Simulation summary

crystal, space group, case, theory, remark, result, experiment
Al1 As6 Ga1 In4, #8, at 1 gigapascals, LDA, -, average volume per atom 25.3 Å3/atom, -
Co2 Cu1 I2 P2, #216, -, PBE, -, maximum local spin moment 0.412 μ_B, -
Cd1 I1 Mn1 P1, #8, -, PBEsol, -, formation energy from the elements -0.08 eV/atom, -
Fe1 Ni1 P1, #6, +2% (010) biaxial strain, PBEsol, -, electronic DOS in a window of about ±0.2 eV centered on the Fermi energy 0.492 states/eV per atom; spin polarization near the Fermi level -58.93 %; maximum local spin moment 2.144 μ_B, -
Bi5 Sb3 Se12, #6, shear strain of +5.4% between the [100] and [010] directions, HSE06@PBE, -, computed bandgap 1.40 eV, -
As1 In3 P2, #44, -, PBEsol, doubtful: the gap is so narrow that the bands may be inverted, average electron effective mass 0.02 m₀, -
Ta1 Ti1, #221, -, PBEsol, doubtful: it includes the strain energy of another functional's geometry, relative energy E_rel (reference: P-6m2 structure) -49.20 meV/atom, -
N3 Sc2 Y1, #139, +0.8% (001) biaxial strain, PET-OMat-S (machine-learned potential), -, average volume per atom 12.8 Å3/atom, -
Nb1 O8 Zr3, #25, -, LDA, doubtful, electronic DOS in a window of about ±0.4 eV centered on the Fermi energy 0.306 states/eV per atom, -
Br2 Pd1, -, "freestanding sheet, using the NiBr2 cell parameters", WC, -, electronic DOS in a window of about ±0.2 eV centered on the Fermi energy 1.640 states/eV per atom, -
Bi1 Sb1 Tl2, #123, using the In2SbBi cell parameters, PBE+D3(BJ), -, electronic DOS in a window of about ±0.2 eV centered on the Fermi energy 0.479 states/eV per atom, -
Al4 Co2 Mo1 W1, #25, +0.5% (001) biaxial strain, vdW-DF-cx, not the ground state, net magnetic moment μ 0.09 μ_B/atom, -
As2 B3 Ga3 Sb4, #8, -, PET-OMAD-S (machine-learned potential), -, softest optical mode frequency at q = 0 (negative if unstable) 51.73 1/cm, -
Ba1 Ge1 Pt1, #187, -, PBEsol, -, c-axis resistivity scaling figure of merit (ρ0λ) 22.98 10⁻¹⁶ Ω m², -
L10 NiFe, #123, at 6 gigapascals, PBEsol, -, softest optical mode frequency at q = 0 (negative if unstable) 222.1 1/cm, -
Bi1 Mg3 Sb1, #156, +0.8% (0001) biaxial strain, PBE, -, average volume per atom 28.4 Å3/atom, -
Fe3 Ni1 O6, #146, -, r2SCAN, -, computed bandgap 0.00 eV, -
Mo1 Te4 W1, #187, -, rVV10, -, elastic stiffness constant C33 50.39 GPa; elastic stiffness constant C44 16.00 GPa; Poisson's ratio (Voigt–Reuss–Hill average) 0.225, -
Ga1 Se1, -, freestanding sheet, r2SCAN, -, formation energy from the elements -0.68 eV/atom, -
C16 Zr2Ni, I4/mcm, +0.8% biaxial strain in the (001) plane, EAM (force field), -, average volume per atom 17.9 Å3/atom, unstrained Zr2Ni (I4/mcm): volume = 18.47 Å³/atom (diffraction)
Nb1 Sb2 Ta1, #44, -, SevenNet-0+D3(BJ) (machine-learned potential), doubtful: it relaxed to a cell whose proportions differ from the given one's by over 8%; without LO-TO splitting, maximum zone-center phonon frequency (no LO-TO splitting) 220 1/cm, -
Ge1 Ni2 Si1, #31, uniaxial strain ε = +3% along [100], PBE, -, unit-cell edge length a 3.495 Å; b-axis length 5.271 Å; unit-cell edge length c 5.666 Å; calculated density 6.939 g/cm³; mean NN distance 2.323 Å; minimum first-shell distance around Si 2.280 Å, -
Mo4 S5 Se3, #156, -1% (0001) biaxial strain, PBE+D3(BJ), -, softest optical mode frequency at q = 0 (negative if unstable) 22.01 1/cm, -
Mo1 Se2, -, freestanding sheet, PBEsol, -, E_vac − E_VBM 5.36 eV, -
BAlSb2, R3m, -, PET-OMat-S (machine-learned potential), -, K0 62 GPa, -
C15 LaPt2, #227, -, PBE, -, electronic DOS in a window of about ±0.2 eV centered on the Fermi energy 0.390 states/eV per atom, -
Al2 Bi2 Li3, #12, -, LAK, -, electronic DOS in a window of about ±0.2 eV centered on the Fermi energy 0.222 states/eV per atom, -
Mg3 P2, #164, -, SevenNet-0 (machine-learned potential), -, average volume per atom 19.6 Å3/atom, Mg3 P2 (Pn-3m): volume = 20.75 Å³/atom (diffraction)
t-Se, -, -2.4% (0001) biaxial strain, PBE+D3(BJ), -, energy relative to the unstrained structure 3.235 meV/atom; mean in-plane stress σ∥ (positive = tensile) -0.882 GPa, -
Ag2Au7Sn3, P3m1, -, PBEsol, -, average volume per atom 18.6 Å3/atom, -
Cd1 Mg1 Se2, #99, -, rev-vdW-DF2, -, formation energy from the elements -0.47 eV/atom, -
Ag1 Cu1 O1, #67, at 10 gigapascals, PBE+D3(BJ), doubtful: it relaxed to a cell whose proportions differ from the given one's by over 8%, average volume per atom 12.1 Å3/atom, -